DFT results

Ti2N2O in I4/mmm, on the lattice of Hf2N2O by DFT-HSE06 -> calculated band gap 1.82 eV
Mg2Lu3In in P-3m1 by MACE-MPA-0 (machine-learned potential) -> shear modulus (Hill average) 25.68 GPa, Young's modulus (Hill average) 66.22 GPa, elastic constant C11 99.37 GPa, elastic constant C12 33.24 GPa, elastic constant C13 23.69 GPa, elastic constant C33 111.0 GPa
Co3NiSi8 in Pm-3m by HISS -> density of states within about 0.4 eV of the Fermi level 0.240 states/eV per atom
LuSi2NbO8 in I-4, keeping the ScSi2NbO8 lattice by DFT-HSE06 -> calculated smallest direct gap 4.451 eV
LaYLuF3Br6 in Cm by PET-MAD-S 1.6+D3(BJ) (machine-learned potential) -> volume 28.7 Å³/atom
Na2KPS4 in I-42m by DFT (LDA) -> mean electron mass 0.60 m_e
Y2C electride in R-3m, -1.6% isotropic strain within the (0001) plane by DFT-r2SCAN -> density of states within about 0.2 eV of the Fermi level 0.764 states/eV per atom, mean Fermi velocity 2.461 10⁵ m/s, energy relative to the unstrained cell 7.385 meV/atom, mean in-plane stress, positive in tension -3.232 GPa
Sc2MgO4 in R3m by r2SCAN-L -> energy of formation -3.40 eV/atom
KGaSiSeS3 in P1 by SevenNet-l3i5 (machine-learned potential) -> volume 28.2 Å³/atom
RuRh4Al5 in P4/mmm by MS0 -> density of states within about 0.2 eV of the Fermi level 0.220 states/eV per atom
ScAl5N6 in P3m1, -1.5% isotropic strain within the (0001) plane by DFT-HSE06 -> calculated band gap 4.16 eV
SrZnSi2N4 in I-4, keeping the CaZnSi2N4 lattice by evGW@r2SCAN -> calculated smallest direct gap 4.229 eV
Li2MgCdBiSb in Pmm2 by DFT-HSE06 -> calculated smallest direct gap 0.922 eV
alpha-TiAu by DFT-r2SCAN -> energy of formation -0.48 eV/atom
W3NbC2Si2 in P3m1 by PET-OMat-S (machine-learned potential) -> energy of formation -0.10 eV/atom
Ag2HgGeSe4 in I-42m by PET-OMAD-S (machine-learned potential) -> energy of formation -0.03 eV/atom
Mg3CdO4 in R-3m by DFT (LDA) -> mean electron mass 0.34 m_e
InBP2 in R3m by DFT-r2SCAN -> energy of formation 0.07 eV/atom
Cs2AgTaSe4 in Fddd by PET-MAD-S 1.6 (machine-learned potential) -> shear modulus (Hill average) 8.39 GPa, Young's modulus (Hill average) 21.34 GPa, highest zone-centre vibration of the computed cell 278.8 cm⁻¹, Poisson's ratio (Hill average) 0.272, longitudinal speed of sound in a polycrystal 2.301 km/s, transverse speed of sound in a polycrystal 1.288 km/s
rock-salt MgSe, -2% isotropic strain within the (001) plane by SCAN0 -> calculated smallest direct gap 4.850 eV; vs measured: unstrained MgSe (zinc blende, F-43m): band gap 4.05 eV (300 K)
Ag3Te2 in P4mm by DFT-HSE06 -> energy of formation -0.08 eV/atom
Y5SbAs4 in Immm, on the lattice of Sc5SbAs4 by AM05 -> calculated band gap 0.00 eV
CaMg2Zn3 in P4/mmm by optPBE-vdW -> energy of formation -0.19 eV/atom
La2Se3 in C2/m by DFT-PBEsol -> volume 33.6 Å³/atom
ZrMoC2 in P63/mmc by DFT-HSE06 -> energy of formation -0.62 eV/atom
TaNbMo in Imma by WC -> density of states within about 0.2 eV of the Fermi level 0.476 states/eV per atom
NiSn in Cmcm by DFT-r2SCAN -> volume 16.2 Å³/atom; vs measured: NiSn (P63/mmc): volume 18.18 Å³/atom (diffraction)
Sb4O4SeS in Pm by SCAN+rVV10 -> mean electron mass 0.74 m_e
ZnSiN2 in R3m, at p = 5 GPa by DSH -> calculated band gap 2.44 eV
Ca2PdO4 in Cmmm by DFT-PBEsol (remark: doubtful) -> hole mass (harmonic mean over directions) 1.582 m_e
MgSn2Se2Te in P3m1 by PET-OMAD-S (machine-learned potential) -> elastic constant C44 33.97 GPa, Poisson's ratio (Hill average) 0.282, longitudinal speed of sound in a polycrystal 3.765 km/s, transverse speed of sound in a polycrystal 2.073 km/s, elastic Debye temperature 231.8 K
VMo in Cmmm by OFR2 -> volume 14.2 Å³/atom